Simulation summary

At the DFT (PBE) level, Fe2USi2 (space group I4/mmm) shows a calculated Eg of 0.00 eV. Experiment gives Fe2USi2 (I4/mmm) a band gap of 0 eV (ThCr2Si2 type, a metal, no gap).
According to DFT (PBE), Gd4N2S3 (space group Pnnm) has a highest magnetic moment on any atom of 6.77 Bohr magnetons, a spontaneous magnetization of 0.00 T and a lowest energy among non-FM spin configurations, referenced to FM of -9 meV per magnetic atom.
At the HSE06 hybrid DFT level, W2CaO7 (space group R-3m) shows a calculated Eg of 5.97 eV.
At the HSE06 hybrid DFT level, Er2Si2O7 (space group P21/c) shows a density of 6.01 g/cm³ and an energy above the convex hull of competing phases of -19 meV per atom. Measurements on it find a density of 5.82 g/cm³ (type D (monoclinic), powder, 293 K, pycnometer).
At the r2SCAN+rVV10 level, Ag5RbTe3 (space group P4/mmm) shows a formation enthalpy of -0.31 eV per atom.
At the DFT (PBE) level, PbPd8Rh (space group P4/m) shows a formation enthalpy of -0.07 eV per atom.
At the r2SCAN+U level, Mn4Ca5O10 (space group C2) shows a density of 3.93 g/cm³.
At the DFT (PBE) level, GaCs3F6 (space group Fm-3m) shows a volume of 21.9 Å³ per atom. As measured, GaCs3F6 (Fm-3m) has a volume of 21.08 Å³/atom (diffraction).